Relaxed structures from a DFT study of Au on Bi's site in Bi2Se3 (R-3m)

They can include metastable forms and reference structures, such as a clean host or a free molecule. Learned potentials proposed many of the starting structures, and made any amorphous part.

A periodic cell (AuBi37Se57, charge -2), relaxed in r2SCAN+rVV10:
95
Lattice="-4.1447 9.5717 -9.76 -14.5063 3.5894 0 -4.1447 11.9646 9.76" pbc="T T T"
Se -4.147 9.569 -9.753
Bi -16.595 11.961 -7.839
Bi -12.447 11.96 -7.845
Bi -8.292 11.978 -7.846
Se -4.154 7.171 -6.299
Se -14.513 10.767 -6.29
Se -10.365 10.779 -6.3
Se -6.227 10.773 -6.297
Se -12.429 14.348 -6.321
Se -16.595 14.357 -6.294
Se -8.303 14.366 -6.278
Se -10.367 5.989 -3.458
Se -6.221 5.995 -3.45
Se -12.445 9.583 -3.453
Se -4.148 9.572 -3.458
Se -10.372 13.165 -3.461
Se -12.468 16.726 -3.455
Se -8.291 16.752 -3.465
Se -16.579 9.59 -3.448
Se -8.288 9.577 -3.449
Se -14.526 13.156 -3.434
Se -6.214 13.159 -3.447
Se -16.589 16.725 -3.43
Bi -12.436 4.796 -1.91
Bi -8.277 4.79 -1.925
Bi -4.138 4.859 -1.865
Bi -14.511 8.394 -1.894
Bi -10.355 8.397 -1.919
Bi -6.193 8.4 -1.872
Bi -8.234 11.94 -1.852
Bi -16.589 11.979 -1.876
Bi -12.405 11.989 -1.914
Bi -18.659 15.527 -1.869
Bi -10.391 15.534 -1.929
Bi -6.232 15.551 -1.919
Bi -16.57 19.138 -1.925
Bi -12.431 19.111 -1.94
Bi -8.301 19.142 -1.923
Bi -14.567 15.509 -1.833
Se -10.372 3.582 -0.002
Se -6.227 3.559 -0.017
Se -2.081 3.585 0
Se -12.441 7.175 0.004
Se -8.301 7.173 -0.001
Se -4.167 7.166 -0.023
Se -14.517 10.777 0.015
Se -10.358 10.755 0.011
Se -6.231 10.761 -0.02
Se -16.602 14.347 0.01
Se -12.411 14.35 0.02
Se -8.288 14.361 0.011
Se -18.661 17.95 0.004
Se -14.482 17.967 0.004
Se -10.367 17.954 0.007
Se -20.727 21.539 0.005
Se -16.584 21.524 -0.003
Se -12.431 21.539 -0.001
Bi -14.528 6.006 1.92
Bi -10.371 5.976 1.927
Bi -6.195 6.008 1.911
Bi -12.443 9.57 1.936
Bi -10.371 13.127 1.931
Bi -16.604 16.703 1.907
Bi -12.457 16.718 1.919
Bi -8.303 16.725 1.91
Bi -18.66 20.331 1.923
Bi -14.524 20.336 1.917
Bi -10.378 20.33 1.914
Bi -8.222 9.548 1.97
Bi -16.635 9.684 1.961
Bi -14.635 13.125 1.971
Bi -6.188 13.098 1.954
Au -4.521 9.799 3.136
Se -6.23 15.537 3.448
Se -16.575 19.13 3.447
Se -14.524 8.39 3.459
Se -10.359 8.371 3.454
Se -8.275 11.942 3.5
Se -16.648 11.997 3.452
Se -12.444 11.957 3.465
Se -14.524 15.548 3.481
Se -10.364 15.534 3.467
Se -12.444 19.134 3.46
Se -6.356 8.224 3.589
Se -18.606 15.769 3.579
Se -10.362 10.746 6.284
Se -14.506 10.759 6.303
Se -6.212 10.768 6.294
Se -8.29 14.348 6.297
Se -16.578 14.361 6.305
Se -12.436 14.352 6.293
Se -18.651 17.983 6.322
Bi -14.499 13.155 7.844
Bi -10.333 13.162 7.822
Bi -6.237 13.184 7.846

A periodic cell (AuBi37Se57, charge -2), relaxed in r2SCAN+rVV10:
95
Lattice="-4.1447 9.5717 -9.76 -14.5063 3.5894 0 -4.1447 11.9646 9.76" pbc="T T T"
Bi -16.587 11.954 -7.842
Bi -12.436 11.963 -7.849
Bi -8.297 11.971 -7.845
Se -4.142 7.165 -6.302
Se -14.502 10.772 -6.294
Se -10.361 10.774 -6.302
Se -6.218 10.769 -6.306
Se -16.582 14.359 -6.305
Se -12.435 14.353 -6.32
Se -8.286 14.362 -6.274
Se -10.355 5.978 -3.468
Se -6.21 5.989 -3.459
Se -16.58 9.589 -3.457
Se -12.431 9.577 -3.477
Se -8.278 9.573 -3.463
Se -4.146 9.583 -3.452
Se -14.535 13.174 -3.453
Se -10.37 13.172 -3.48
Se -6.197 13.162 -3.451
Se -12.467 16.736 -3.456
Se -8.265 16.751 -3.467
Se -16.589 16.742 -3.433
Bi -12.413 11.991 -1.958
Bi -12.429 4.787 -1.928
Bi -8.262 4.788 -1.926
Bi -4.134 4.867 -1.857
Bi -14.505 8.383 -1.929
Bi -10.34 8.39 -1.939
Bi -6.182 8.389 -1.876
Bi -8.223 11.94 -1.872
Bi -16.588 11.974 -1.876
Bi -18.64 15.544 -1.875
Bi -10.361 15.537 -1.942
Bi -6.213 15.544 -1.9
Bi -16.546 19.132 -1.883
Bi -12.43 19.098 -1.93
Bi -8.285 19.142 -1.926
Bi -14.567 15.514 -1.834
Se -10.364 3.581 -0.008
Se -6.221 3.592 0.003
Se -2.065 3.597 0.001
Se -12.435 7.168 -0.017
Se -8.29 7.16 -0.013
Se -4.155 7.165 -0.042
Se -14.516 10.761 -0.011
Se -10.381 10.771 -0.031
Se -6.24 10.76 -0.035
Se -16.596 14.341 0.006
Se -12.389 14.362 -0.008
Se -8.283 14.366 -0.015
Se -18.647 17.943 0.02
Se -14.472 17.955 0.022
Se -10.348 17.951 0.007
Se -20.713 21.536 0.007
Se -16.571 21.526 0.017
Se -12.422 21.543 0.013
Se -22.785 25.112 0
Bi -14.52 5.977 1.9
Bi -10.369 5.982 1.91
Bi -12.438 9.572 1.899
Bi -8.258 9.581 1.877
Bi -10.337 13.149 1.908
Bi -14.536 13.162 1.876
Bi -12.452 16.736 1.915
Bi -8.276 16.712 1.915
Bi -18.654 20.318 1.943
Bi -14.528 20.313 1.927
Bi -10.368 20.322 1.908
Bi -6.208 6.044 1.969
Bi -16.595 9.632 1.954
Bi -6.127 13.051 1.969
Bi -16.676 16.643 1.983
Au -4.113 8.912 3.138
Se -14.51 8.364 3.433
Se -10.362 8.385 3.421
Se -12.423 11.969 3.422
Se -18.649 15.444 3.433
Se -8.275 11.93 3.469
Se -14.5 15.527 3.47
Se -10.348 15.532 3.459
Se -6.21 15.524 3.462
Se -16.577 19.129 3.47
Se -12.427 19.13 3.465
Se -6.436 8.321 3.59
Se -16.305 11.884 3.596
Se -14.462 10.74 6.337
Se -10.362 10.752 6.306
Se -6.201 10.767 6.298
Se -16.558 14.348 6.298
Se -12.418 14.344 6.3
Se -8.282 14.337 6.298
Se -18.65 17.952 6.293
Bi -14.481 13.151 7.847
Bi -10.315 13.169 7.836
Bi -6.229 13.17 7.832

A periodic cell (AuBi19Se30, charge -1, atomic moments summing to 0.7 μB), relaxed in r2SCAN+rVV10:
50
Lattice="-10.3616 3.5894 0 -4.1447 -4.7858 -9.76 -6.217 -5.9823 9.76" pbc="T T T"
Bi -12.42 -2.4 -7.859
Bi -8.27 -2.398 -7.852
Se -14.495 -3.574 -6.301
Se -10.348 -3.589 -6.312
Se -6.191 -3.583 -6.324
Se -12.414 0.013 -6.327
Se -16.566 -4.769 -3.493
Se -12.418 -4.783 -3.497
Se -14.503 -1.207 -3.491
Se -10.361 -1.215 -3.461
Se -6.221 -1.24 -3.478
Se -8.284 -4.77 -3.449
Bi -18.643 -6.004 -1.97
Bi -10.361 -5.974 -1.934
Bi -6.195 -5.973 -1.905
Bi -14.501 -5.914 -1.899
Bi -12.419 -2.38 -1.925
Bi -4.167 -2.418 -1.9
Bi -10.422 1.132 -1.88
Bi -8.23 -2.426 -1.83
Se -14.51 -3.613 -0.053
Se -10.337 -10.742 -0.033
Se -16.57 -7.207 -0.044
Se -12.437 -7.167 -0.015
Se -8.275 -7.175 -0.016
Se -10.355 -3.605 0.011
Se -6.198 -3.605 0.014
Se -12.427 -0.016 -0.014
Se -8.281 -0.009 0.013
Se -4.131 -0.012 -0.007
Bi -10.346 -8.347 1.899
Bi -16.543 -4.797 1.86
Bi -8.233 -4.795 1.942
Bi -12.492 -4.712 1.922
Bi -10.444 -1.186 1.916
Bi -6.194 -1.244 1.918
Bi -2.041 -1.197 1.851
Au -14.793 -0.968 3.178
Se -10.378 -5.942 3.444
Se -6.282 -6.144 3.544
Se -14.506 -5.982 3.476
Se -8.283 -2.39 3.47
Se -12.558 -2.305 3.465
Se -4.042 -2.163 3.557
Se -10.375 -3.621 6.229
Se -8.321 -7.214 6.291
Se -14.491 -3.609 6.267
Se -6.229 -3.606 6.26
Bi -12.438 -4.778 7.777
Bi -8.327 -4.787 7.791

A periodic cell (AuBi19Se30, charge +1, atomic moments summing to 0.7 μB), relaxed in r2SCAN+rVV10:
50
Lattice="-10.3616 3.5894 0 -4.1447 -4.7858 -9.76 -6.217 -5.9823 9.76" pbc="T T T"
Bi -12.433 -2.362 -7.823
Bi -8.29 -2.384 -7.827
Se -14.505 -3.562 -6.272
Se -10.357 -3.554 -6.262
Se -6.211 -3.554 -6.264
Se -12.394 0.061 -6.287
Se -16.61 -4.796 -3.517
Se -12.445 -4.79 -3.507
Se -8.295 -4.805 -3.503
Se -14.487 -1.201 -3.502
Se -10.302 -1.219 -3.467
Se -6.236 -1.2 -3.487
Bi -14.529 -5.974 -1.964
Bi -6.216 -6.011 -1.97
Bi -8.312 -2.39 -1.958
Bi -4.139 -2.375 -1.966
Bi -18.679 -5.955 -1.917
Bi -10.377 -5.987 -1.936
Bi -12.452 -2.425 -1.944
Bi -10.333 1.236 -1.916
Se -14.489 -3.653 -0.097
Se -16.581 -7.154 -0.008
Se -12.446 -7.159 -0.016
Se -8.288 -7.177 -0.024
Se -10.339 -3.58 -0.001
Se -8.326 -0.007 0.008
Se -4.17 0.003 -0.013
Se -5.987 -3.696 0.158
Se -12.663 -0.105 0.162
Au -14.506 -1.154 1.647
Bi -10.349 -8.34 1.946
Bi -16.537 -4.756 1.876
Bi -12.457 -4.763 1.876
Bi -8.271 -4.744 1.925
Bi -10.385 -1.171 1.919
Bi -6.204 -1.18 1.974
Bi -2.082 -1.171 1.968
Se -5.884 -5.769 3.218
Se -12.775 -2.196 3.216
Se -14.495 -5.952 3.459
Se -10.354 -5.94 3.484
Se -8.318 -2.378 3.498
Se -4.143 -2.407 3.453
Se -10.429 -3.628 6.216
Se -8.253 -7.178 6.251
Se -14.578 -3.62 6.28
Se -6.244 -3.595 6.269
Bi -12.435 -4.787 7.84
Bi -8.326 -4.771 7.806
Se -6.233 -5.967 9.739

A periodic cell (AuBi19Se30, charge +2), relaxed in HSE06 with forces of up to 0.11 eV/Å left:
50
Lattice="-10.3616 3.5894 0 -4.1447 -4.7858 -9.76 -6.217 -5.9823 9.76" pbc="T T T"
Bi -12.427 -2.455 -7.828
Bi -8.286 -2.454 -7.829
Se -14.516 -3.597 -6.341
Se -10.331 -3.646 -6.291
Se -6.213 -3.641 -6.327
Se -12.496 -0.109 -6.246
Se -16.555 -4.798 -3.46
Se -10.301 -1.272 -3.46
Se -12.431 -4.77 -3.394
Se -8.293 -4.815 -3.443
Se -14.515 -1.251 -3.41
Se -6.231 -1.202 -3.389
Bi -10.208 1.229 -2.004
Bi -18.597 -5.96 -1.88
Bi -14.501 -5.962 -1.927
Bi -6.265 -6.043 -1.926
Bi -4.213 -2.484 -1.869
Bi -12.434 -2.382 -1.871
Bi -8.338 -2.403 -1.949
Bi -10.335 -5.964 -1.846
Se -12.247 0.154 -0.216
Se -8.33 0.01 -0.063
Se -10.356 -10.758 -0.003
Se -12.43 -7.235 -0.002
Se -5.861 -3.646 0.042
Se -4.123 -0.019 0.004
Se -8.273 -7.175 0.055
Se -16.574 -7.085 0.091
Se -10.298 -3.629 0.095
Se -14.546 -3.286 0.209
Au -14.498 -1.154 1.555
Bi -10.429 -1.162 1.85
Bi -2.056 -1.246 1.816
Bi -10.403 -8.418 1.927
Bi -12.565 -4.742 1.89
Bi -6.214 -1.209 1.9
Bi -16.689 -4.862 2.132
Bi -8.438 -4.848 2.161
Se -4.18 -2.773 3.115
Se -12.849 -2.187 3.13
Se -8.369 -2.342 3.429
Se -14.507 -6.008 3.487
Se -10.505 -5.917 3.514
Se -6.684 -6.241 4.118
Se -8.009 -6.993 5.911
Se -14.295 -3.516 6.282
Se -10.342 -3.471 6.328
Se -6.167 -3.521 6.332
Bi -8.199 -4.676 7.807
Bi -12.392 -4.753 7.877

A periodic cell (AuBi19Se30, charge +1, net moment 1 μB), relaxed in HSE06 with forces of up to 0.12 eV/Å left:
50
Lattice="-10.3616 3.5894 0 -4.1447 -4.7858 -9.76 -6.217 -5.9823 9.76" pbc="T T T"
Bi -12.455 -2.47 -7.841
Bi -8.293 -2.463 -7.832
Se -14.534 -3.621 -6.333
Se -10.346 -3.64 -6.304
Se -6.222 -3.646 -6.328
Se -12.492 -0.112 -6.274
Se -16.563 -4.801 -3.445
Se -12.438 -4.778 -3.39
Se -8.287 -4.825 -3.436
Se -14.518 -1.272 -3.405
Se -10.32 -1.286 -3.434
Se -6.242 -1.201 -3.415
Bi -10.237 1.193 -1.991
Bi -18.62 -5.981 -1.878
Bi -10.341 -5.968 -1.855
Bi -6.256 -6.048 -1.903
Bi -14.513 -5.941 -1.89
Bi -4.248 -2.497 -1.864
Bi -8.309 -2.424 -1.92
Bi -12.441 -2.397 -1.846
Se -12.282 0.125 -0.188
Se -8.331 0.021 -0.093
Se -12.432 -7.26 -0.02
Se -5.923 -3.616 -0.012
Se -4.125 -0.025 0.001
Se -10.361 3.584 -0.008
Se -8.286 -7.185 0.053
Se -16.584 -7.107 0.083
Se -10.293 -3.643 0.08
Se -14.552 -3.364 0.192
Au -14.488 -1.176 1.636
Bi -2.108 -1.279 1.846
Bi -10.402 -8.442 1.91
Bi -12.548 -4.731 1.896
Bi -10.447 -1.208 1.883
Bi -6.2 -1.231 1.906
Bi -16.668 -4.872 2.082
Bi -8.412 -4.876 2.156
Se -4.2 -2.695 3.181
Se -12.708 -2.266 3.207
Se -8.353 -2.373 3.434
Se -14.511 -6.01 3.475
Se -10.476 -5.949 3.499
Se -6.653 -6.245 4.091
Se -7.994 -6.992 5.873
Se -14.323 -3.532 6.29
Se -10.344 -3.476 6.342
Se -6.175 -3.53 6.325
Bi -8.221 -4.685 7.789
Bi -12.404 -4.772 7.866

A periodic cell (AuBi19Se30), relaxed in HSE06:
50
Lattice="-10.3616 3.5894 0 -4.1447 -4.7858 -9.76 -6.217 -5.9823 9.76" pbc="T T T"
Bi -12.452 -2.372 -7.846
Bi -8.288 -2.379 -7.84
Se -12.398 0.077 -6.356
Se -14.515 -3.569 -6.292
Se -10.371 -3.517 -6.308
Se -6.193 -3.523 -6.305
Se -16.624 -4.795 -3.461
Se -12.427 -4.804 -3.47
Se -8.288 -4.753 -3.4
Se -14.467 -1.224 -3.441
Se -10.272 -1.242 -3.355
Se -6.236 -1.246 -3.396
Bi -14.538 -5.996 -1.967
Bi -18.705 -5.971 -1.883
Bi -10.382 -5.987 -1.921
Bi -6.206 -6.021 -1.935
Bi -12.453 -2.455 -1.902
Bi -8.295 -2.407 -1.864
Bi -4.138 -2.412 -1.913
Bi -10.313 1.223 -1.857
Se -14.489 -3.768 -0.163
Se -16.582 -7.177 -0.018
Se -12.448 -7.184 -0.033
Se -8.271 -7.17 -0.028
Se -10.347 -3.602 0.026
Se -4.167 -0.016 -0.002
Se -8.345 0.012 0.055
Se -5.964 -3.729 0.212
Se -12.68 -0.16 0.211
Au -14.504 -1.187 1.654
Bi -16.536 -4.773 1.844
Bi -12.463 -4.784 1.846
Bi -10.359 -8.338 1.908
Bi -8.257 -4.748 1.924
Bi -10.376 -1.172 1.925
Bi -6.133 -1.194 2.061
Bi -2.16 -1.193 2.051
Se -5.884 -5.807 3.153
Se -12.772 -2.244 3.151
Se -14.502 -5.96 3.412
Se -10.359 -5.952 3.424
Se -8.304 -2.399 3.488
Se -4.139 -2.158 3.621
Se -8.274 -7.224 6.34
Se -10.436 -3.749 6.257
Se -6.254 -3.601 6.315
Se -14.576 -3.64 6.36
Bi -8.327 -4.802 7.824
Bi -12.423 -4.818 7.874
Se -6.231 -5.967 9.739

A periodic cell (AuBi19Se30, charge -1, net moment 1 μB), relaxed in HSE06:
50
Lattice="-10.3616 3.5894 0 -4.1447 -4.7858 -9.76 -6.217 -5.9823 9.76" pbc="T T T"
Bi -12.456 -2.382 -7.858
Bi -8.292 -2.371 -7.853
Se -14.519 -3.581 -6.3
Se -10.368 -3.527 -6.318
Se -6.206 -3.532 -6.32
Se -12.417 0.055 -6.344
Se -16.617 -4.787 -3.459
Se -12.428 -4.792 -3.464
Se -8.287 -4.758 -3.408
Se -6.228 -1.25 -3.41
Se -14.49 -1.213 -3.442
Se -10.295 -1.236 -3.36
Bi -18.702 -5.987 -1.893
Bi -14.536 -5.966 -1.943
Bi -10.383 -5.984 -1.925
Bi -6.205 -6.002 -1.912
Bi -12.44 -2.418 -1.883
Bi -4.139 -2.414 -1.897
Bi -8.256 -2.415 -1.839
Bi -10.36 1.182 -1.833
Se -14.501 -3.739 -0.136
Se -16.585 -7.189 -0.03
Se -12.448 -7.193 -0.041
Se -8.284 -7.174 -0.025
Se -10.363 -3.598 0.005
Se -8.314 0.015 0.031
Se -4.158 -0.005 -0.001
Se -6.038 -3.684 0.148
Se -12.6 -0.116 0.145
Au -14.497 -1.179 1.731
Bi -10.363 -8.343 1.902
Bi -8.225 -4.769 1.929
Bi -16.55 -4.738 1.878
Bi -12.446 -4.747 1.886
Bi -10.392 -1.199 1.924
Bi -6.144 -1.209 2.018
Bi -2.154 -1.207 2.008
Se -5.983 -5.862 3.229
Se -12.651 -2.287 3.228
Se -14.505 -5.952 3.426
Se -10.36 -5.959 3.43
Se -8.283 -2.405 3.48
Se -4.139 -2.206 3.56
Se -8.276 -7.234 6.331
Se -10.417 -3.719 6.259
Se -6.243 -3.601 6.302
Se -14.581 -3.637 6.353
Bi -8.335 -4.796 7.814
Bi -12.44 -4.802 7.857
Se -6.222 -5.965 9.741

A periodic cell (AuBi19Se30, charge -2), relaxed in HSE06:
50
Lattice="-10.3616 3.5894 0 -4.1447 -4.7858 -9.76 -6.217 -5.9823 9.76" pbc="T T T"
Bi -12.442 -2.404 -7.904
Bi -8.28 -2.381 -7.893
Se -14.512 -3.588 -6.356
Se -10.349 -3.579 -6.39
Se -6.214 -3.578 -6.391
Se -12.434 0.007 -6.397
Se -16.576 -4.778 -3.451
Se -12.435 -4.782 -3.453
Se -14.522 -1.204 -3.454
Se -8.292 -4.789 -3.429
Se -10.396 -1.213 -3.427
Se -6.217 -1.231 -3.444
Bi -18.67 -6.015 -1.961
Bi -10.369 -5.978 -1.941
Bi -6.197 -5.973 -1.898
Bi -14.514 -5.915 -1.892
Bi -12.433 -2.377 -1.912
Bi -8.232 -2.421 -1.861
Bi -4.156 -2.414 -1.901
Bi -10.425 1.139 -1.882
Se -16.583 -7.196 -0.053
Se -12.44 -7.191 -0.051
Se -14.527 -3.63 -0.076
Se -12.414 -0.001 -0.052
Se -8.292 -7.18 -0.04
Se -10.377 -3.59 -0.038
Se -6.245 -3.585 -0.046
Se -8.279 0.009 -0.048
Se -4.142 0.007 -0.033
Bi -10.359 -8.366 1.855
Bi -8.217 -4.807 1.903
Bi -16.55 -4.731 1.884
Bi -12.445 -4.71 1.899
Bi -6.182 -1.251 1.896
Bi -10.42 -1.221 1.897
Bi -2.103 -1.237 1.877
Au -14.567 -1.132 3.114
Se -14.503 -5.952 3.413
Se -10.368 -5.967 3.368
Se -12.349 -2.423 3.449
Se -8.269 -2.397 3.405
Se -6.319 -6.059 3.482
Se -4.122 -2.23 3.478
Se -8.328 -7.221 6.319
Se -14.505 -3.59 6.277
Se -10.354 -3.629 6.29
Se -6.226 -3.593 6.282
Bi -12.456 -4.768 7.788
Bi -8.325 -4.781 7.799
Se -16.553 -2.389 9.716

A periodic cell (AuBi19Se30, charge +4), relaxed in HSE06 with forces of up to 0.17 eV/Å left:
50
Lattice="-10.3616 3.5894 0 -4.1447 -4.7858 -9.76 -6.217 -5.9823 9.76" pbc="T T T"
Bi -12.418 -2.468 -7.804
Bi -8.24 -2.476 -7.743
Se -10.311 -3.653 -6.279
Se -6.178 -3.656 -6.293
Se -14.511 -3.632 -6.321
Se -12.43 -0.065 -6.307
Se -16.531 -4.806 -3.501
Se -10.307 -1.24 -3.496
Se -6.196 -1.194 -3.469
Se -8.281 -4.771 -3.447
Se -12.376 -4.732 -3.413
Se -14.504 -1.213 -3.447
Bi -18.556 -6.035 -1.963
Bi -14.454 -5.941 -1.988
Bi -8.307 -2.353 -2.014
Bi -12.465 -2.31 -1.952
Bi -10.229 1.207 -1.955
Bi -6.268 -6.054 -1.943
Bi -10.325 -5.843 -1.798
Bi -4.255 -2.483 -1.812
Se -12.257 0.156 -0.218
Se -8.297 0.005 -0.052
Se -20.701 -7.18 -0.005
Se -12.384 -7.208 -0.041
Se -8.268 -7.189 0.002
Se -10.194 -3.778 0.038
Se -4.085 -0.016 -0.034
Se -16.562 -7.043 0.104
Se -5.915 -3.683 0.075
Se -14.528 -3.283 0.178
Au -14.506 -1.169 1.546
Bi -16.642 -4.955 1.849
Bi -2.045 -1.234 1.827
Bi -10.455 -1.085 1.839
Bi -10.359 -8.428 1.925
Bi -12.601 -4.774 1.904
Bi -6.245 -1.239 1.922
Bi -8.473 -4.807 2.11
Se -4.166 -2.775 3.092
Se -12.832 -2.204 3.092
Se -8.384 -2.333 3.385
Se -14.53 -6.019 3.457
Se -10.502 -5.921 3.483
Se -6.777 -5.701 4.786
Se -8.151 -7.05 6.144
Se -6.232 -3.848 6.104
Se -14.289 -3.554 6.225
Se -10.327 -3.498 6.34
Bi -12.41 -4.808 7.769
Bi -8.367 -4.732 8.06

A periodic cell (AuBi19Se30, charge +3, net moment 1 μB), relaxed in HSE06 with forces of up to 0.14 eV/Å left:
50
Lattice="-10.3616 3.5894 0 -4.1447 -4.7858 -9.76 -6.217 -5.9823 9.76" pbc="T T T"
Bi -12.425 -2.466 -7.806
Bi -8.231 -2.465 -7.773
Se -6.198 -3.653 -6.304
Se -14.518 -3.64 -6.323
Se -10.321 -3.64 -6.307
Se -12.438 -0.047 -6.302
Se -10.308 -1.253 -3.473
Se -6.199 -1.17 -3.484
Se -16.523 -4.784 -3.449
Se -12.388 -4.751 -3.416
Se -8.274 -4.753 -3.418
Se -14.505 -1.222 -3.444
Bi -18.574 -6.024 -1.968
Bi -14.439 -5.969 -1.97
Bi -8.293 -2.347 -1.984
Bi -10.331 1.223 -1.95
Bi -6.244 -6.007 -1.887
Bi -4.167 -2.438 -1.899
Bi -12.447 -2.343 -1.932
Bi -10.32 -5.827 -1.776
Se -12.275 0.12 -0.187
Se -12.404 -7.199 -0.018
Se -8.286 -7.182 0.027
Se -10.249 -3.755 -0.011
Se -8.299 0.022 -0.038
Se -4.09 -0.012 -0.033
Se -16.599 -7.023 0.085
Se -5.988 -3.743 0.2
Se -14.526 -3.297 0.199
Au -14.514 -1.187 1.589
Bi -2.05 -1.226 1.817
Bi -10.357 -8.375 1.92
Bi -16.635 -4.954 1.869
Bi -12.539 -4.802 1.895
Bi -6.238 -1.256 1.885
Bi -10.454 -1.102 1.851
Bi -8.323 -4.771 2.217
Se -4.155 -2.762 3.097
Se -12.785 -2.201 3.105
Se -14.529 -6.016 3.445
Se -8.37 -2.298 3.429
Se -10.465 -5.927 3.504
Se -6.553 -5.572 4.462
Se -6.267 -3.885 5.994
Se -14.323 -3.547 6.242
Se -8.348 -7.195 6.283
Se -10.354 -3.52 6.325
Bi -12.445 -4.81 7.774
Bi -8.353 -4.844 7.918
Se -16.568 -2.395 9.738

A periodic cell (AuBi19Se30, charge +2), relaxed in DD-RSH-CAM:
50
Lattice="-10.3616 3.5894 0 -4.1447 -4.7858 -9.76 -6.217 -5.9823 9.76" pbc="T T T"
Bi -12.426 -2.454 -7.824
Bi -8.287 -2.45 -7.822
Se -14.516 -3.595 -6.326
Se -10.33 -3.642 -6.276
Se -6.213 -3.643 -6.314
Se -12.494 -0.105 -6.234
Se -16.556 -4.798 -3.474
Se -8.293 -4.817 -3.457
Se -10.299 -1.271 -3.474
Se -12.43 -4.771 -3.413
Se -14.517 -1.247 -3.423
Se -6.225 -1.201 -3.406
Bi -8.331 -2.403 -1.955
Bi -10.211 1.229 -2.006
Bi -18.599 -5.959 -1.886
Bi -14.501 -5.958 -1.932
Bi -10.337 -5.966 -1.853
Bi -6.262 -6.041 -1.93
Bi -4.206 -2.478 -1.876
Bi -12.432 -2.381 -1.879
Se -12.252 0.147 -0.212
Se -8.329 0.006 -0.062
Se -10.355 -10.758 -0.001
Se -12.432 -7.234 -0.002
Se -5.874 -3.639 0.036
Se -4.125 -0.019 0.005
Se -8.273 -7.175 0.055
Se -16.572 -7.086 0.088
Se -10.299 -3.626 0.091
Se -14.544 -3.299 0.202
Au -14.503 -1.158 1.562
Bi -2.058 -1.248 1.826
Bi -10.401 -8.415 1.934
Bi -12.561 -4.745 1.896
Bi -10.432 -1.166 1.86
Bi -6.216 -1.208 1.907
Bi -16.683 -4.857 2.133
Bi -8.43 -4.844 2.16
Se -4.186 -2.771 3.131
Se -12.851 -2.192 3.147
Se -8.367 -2.342 3.447
Se -14.504 -6.005 3.505
Se -10.498 -5.914 3.53
Se -6.676 -6.234 4.121
Se -8.016 -6.999 5.905
Se -14.302 -3.521 6.267
Se -10.343 -3.474 6.315
Se -6.17 -3.525 6.318
Bi -8.204 -4.681 7.805
Bi -12.393 -4.753 7.871

A periodic cell (AuBi19Se30, charge +1, net moment 1 μB), relaxed in DD-RSH-CAM:
50
Lattice="-10.3616 3.5894 0 -4.1447 -4.7858 -9.76 -6.217 -5.9823 9.76" pbc="T T T"
Bi -12.454 -2.469 -7.836
Bi -8.293 -2.459 -7.825
Se -14.533 -3.619 -6.316
Se -10.344 -3.637 -6.288
Se -6.222 -3.646 -6.314
Se -12.491 -0.109 -6.263
Se -16.564 -4.803 -3.461
Se -8.289 -4.826 -3.45
Se -10.32 -1.284 -3.451
Se -12.438 -4.78 -3.41
Se -14.519 -1.268 -3.42
Se -6.235 -1.202 -3.431
Bi -10.239 1.195 -1.993
Bi -18.621 -5.98 -1.884
Bi -10.344 -5.97 -1.862
Bi -6.254 -6.045 -1.909
Bi -14.512 -5.94 -1.896
Bi -4.24 -2.492 -1.869
Bi -12.44 -2.397 -1.855
Bi -8.305 -2.422 -1.927
Se -12.287 0.116 -0.183
Se -8.33 0.017 -0.09
Se -12.435 -7.258 -0.019
Se -5.935 -3.61 -0.018
Se -4.128 -0.026 0.003
Se -10.361 3.584 -0.005
Se -8.285 -7.185 0.052
Se -16.582 -7.109 0.08
Se -10.295 -3.64 0.077
Se -14.551 -3.378 0.182
Au -14.49 -1.179 1.645
Bi -10.401 -8.439 1.917
Bi -12.546 -4.733 1.901
Bi -2.108 -1.279 1.856
Bi -10.447 -1.209 1.892
Bi -6.202 -1.23 1.913
Bi -16.663 -4.867 2.083
Bi -8.406 -4.871 2.154
Se -4.203 -2.687 3.202
Se -12.704 -2.274 3.229
Se -14.509 -6.007 3.493
Se -10.472 -5.945 3.512
Se -8.351 -2.373 3.452
Se -6.647 -6.238 4.095
Se -8 -6.997 5.87
Se -14.33 -3.536 6.275
Se -10.345 -3.482 6.326
Se -6.178 -3.534 6.311
Bi -8.226 -4.69 7.788
Bi -12.404 -4.772 7.86

A periodic cell (AuBi19Se30), relaxed in DD-RSH-CAM:
50
Lattice="-10.3616 3.5894 0 -4.1447 -4.7858 -9.76 -6.217 -5.9823 9.76" pbc="T T T"
Bi -12.452 -2.372 -7.841
Bi -8.287 -2.378 -7.835
Se -14.513 -3.569 -6.274
Se -10.372 -3.517 -6.293
Se -6.192 -3.523 -6.29
Se -12.397 0.078 -6.341
Se -16.624 -4.796 -3.476
Se -12.429 -4.805 -3.485
Se -14.467 -1.225 -3.459
Se -8.29 -4.755 -3.418
Se -10.27 -1.243 -3.37
Se -6.236 -1.244 -3.413
Bi -14.538 -5.999 -1.973
Bi -18.703 -5.972 -1.888
Bi -10.382 -5.988 -1.927
Bi -6.207 -6.019 -1.94
Bi -12.451 -2.453 -1.907
Bi -8.291 -2.411 -1.868
Bi -4.139 -2.414 -1.918
Bi -10.315 1.22 -1.863
Se -14.489 -3.764 -0.165
Se -16.582 -7.177 -0.017
Se -12.447 -7.184 -0.032
Se -8.272 -7.169 -0.027
Se -10.345 -3.601 0.025
Se -4.166 -0.017 -0.002
Se -8.344 0.01 0.054
Se -5.974 -3.724 0.209
Se -12.673 -0.155 0.206
Au -14.504 -1.185 1.661
Bi -10.359 -8.337 1.912
Bi -16.536 -4.771 1.851
Bi -12.461 -4.782 1.853
Bi -8.255 -4.749 1.931
Bi -10.378 -1.174 1.933
Bi -6.136 -1.197 2.066
Bi -2.157 -1.196 2.055
Se -5.886 -5.808 3.175
Se -12.771 -2.246 3.172
Se -14.503 -5.958 3.428
Se -10.36 -5.951 3.442
Se -8.305 -2.399 3.507
Se -4.138 -2.163 3.635
Se -10.437 -3.746 6.237
Se -8.274 -7.224 6.323
Se -14.575 -3.64 6.344
Se -6.253 -3.603 6.298
Bi -8.327 -4.801 7.818
Bi -12.425 -4.817 7.868
Se -6.233 -5.969 9.739
